Simulation summary

Crystal & Space group & Case & Functional & Remark & Result & observed \\
\hline
Sb2SeTe2 & - & sheet & DFT (PBE) & doubtful & CBM depth below vacuum 4.57 eV & - \\
GeSi2O6 & C2 & -0.8% uniaxial strain along [001] & DFT (PBE) & - & a-axis length 8.828 Å; lattice parameter b 5.011 Å; c-axis lattice parameter 5.531 Å; calculated density 3.051 g/cc; average nearest-neighbor distance 1.644 Å; average Poisson strain 0.177 % & - \\
tetragonal LiScO2 & No. 92 & - & DFT (PBEsol) & - & K0 70 GPa & - \\
cubic MgNi2O4 & No. 227 & spins ferromagnetic & hybrid DFT (HSE06) & - & computed VBM–CBM gap 0.00 eV & - \\
orthorhombic NiPt3Pd2Au2 & No. 42 & +0.75% biaxial strain in the (010) plane & EAM (force field) & - & average volume per atom 15.0 Å³/atom & - \\
Li2TaNbO6 & R-3 & - & DFT (PBE) & doubtful: it includes the strain energy of another functional's geometry & E_form -2.62 eV/atom & - \\
tetragonal TaWRh6 & No. 123 & - & DFT (PBE) & - & E_form -0.41 eV/atom & - \\
trigonal Mo4S2SeTe5 & No. 156 & - & DFT (r2SCAN) & doubtful: the gap is so narrow that the bands may be crossed or inverted & computed VBM–CBM gap 0.07 eV & - \\
hexagonal WMoSe4 & No. 187 & +2.4% biaxial strain in the (0001) plane, other dimensions held & DFT-LDA & without LO-TO splitting & maximum zone-center phonon frequency (no LO-TO splitting) 342 1/cm & - \\
orthorhombic Sn2CO6 & No. 21 & - & mBJ & - & average electron effective mass 0.52 mₑ & - \\
orthorhombic Ba2PrCu3O7 & - & - & CHGNet 0.3.0 (machine-learned potential) & - & average volume per atom 14.1 Å³/atom & volume 13.63 Å³/atom (diffraction) \\
monoclinic In5AlP6 & No. 6 & +2% biaxial strain in the (001) plane & PET-MAD-S 1.6+D3(BJ) (machine-learned potential) & - & average volume per atom 25.1 Å³/atom & - \\
orthorhombic perovskite YScO3 & - & +1.5% biaxial strain in the (001) plane & MACE-MPA-0 (machine-learned potential) & - & average volume per atom 12.8 Å³/atom & - \\
cubic HfAg3 & No. 221 & - & r²SCAN+rVV10 & - & K0 122 GPa & - \\
MgO & Pm-3n & -3% biaxial strain in the (001) plane & DFT (PBE) & without LO-TO splitting & maximum zone-center phonon frequency (no LO-TO splitting) 727 1/cm & unstrained MgO (rocksalt, Fm-3m): highest zone-centre phonon 396 cm⁻¹ (single crystal, 300 K, infrared spectroscopic ellipsometry) \\
wurtzite InP & P63mc & +2.4% uniaxial strain along [0001] & DFT (PBEsol) & - & strain energy per atom 5.138 meV/atom; uniaxial tensile stress (negative in compression) 2.716 GPa & - \\
orthorhombic RuIr2NbO8 & No. 35 & -0.8% uniaxial strain along [001] & vdW-DF-cx & - & electronic DOS in a window of about ±0.4 eV centered on the Fermi energy 0.443 states/eV per atom; maximum site-projected spin moment 0.000 μ_B & - \\
GeSiO4 & Cmmm & +3% uniaxial strain along [100] & GLLB-SC & - & directionally averaged hole effective mass (harmonic mean) 1.500 mₑ & - \\
SnGe2SiO8 & Cmmm & -1.5% uniaxial strain along [100] & DFT (PBEsol) & - & a-axis length 6.142 Å; lattice parameter b 6.335 Å; c-axis lattice parameter 5.899 Å; calculated density 6.077 g/cc; average nearest-neighbor distance 1.854 Å; min. Si–1NN distance 1.775 Å & - \\
rock-salt SnSe & - & - & DFT-LDA & - & K0 60 GPa & SnSe (alpha-SnSe, GeS type, orthorhombic Pnma): bulk modulus 31.1 GPa (synchrotron powder XRD in DAC) \\
BeBr2 & Ibam & -1.5% uniaxial strain along [001] & PBE+D3(BJ) & - & computed minimum vertical band gap 5.532 eV & - \\
Cd2As2O7 & C2/m & on the lattice of Mg2As2O7 & DFT (r2SCAN) & - & average electron effective mass 0.34 mₑ & - \\
galena (PbS) & Fm-3m & - & DFT (PBEsol) & - & average volume per atom 25.7 Å³/atom & volume 26.15 Å³/atom (diffraction) \\
hexagonal Ga2SeS & No. 187 & - & HSE06@PBE & - & computed VBM–CBM gap 1.83 eV & - \\
monoclinic Pb2ZrGeN4 & No. 8 & -3% biaxial strain in the (100) plane, other dimensions held & HSE06@PBE & - & computed VBM–CBM gap 2.22 eV & - \\
tetragonal CaFe2B2O6 & No. 140 & - & PBE+U & - & maximum site-projected spin moment 3.740 μ_B & - \\
In3AsSb2 & P3m1 & - & DFT (PBEsol) & - & E_form -0.10 eV/atom & - \\
rhombohedral MnCoNi6 & No. 166 & - & DFT-LDA & - & total magnetic moment per atom 0.94 μ_B/atom & - \\
orthorhombic Pb2SbVO6 & No. 25 & - & SCAN & doubtful: it includes the strain energy of another functional's geometry & E_form -1.70 eV/atom & - \\
VFeIrGe & F-43m & - & RPBE & not the ground state & computed VBM–CBM gap 0.00 eV & - \\
rhombohedral ScBi2TiO6 & No. 146 & - & DFT (PBE) & - & electronic DOS in a window of about ±0.2 eV centered on the Fermi energy 0.237 states/eV per atom & - \\
trigonal In3GaAl2N6 & No. 156 & +1.5% biaxial strain in the (10-10) plane, other dimensions held & HSE06@PBE & - & computed VBM–CBM gap 1.10 eV & - \\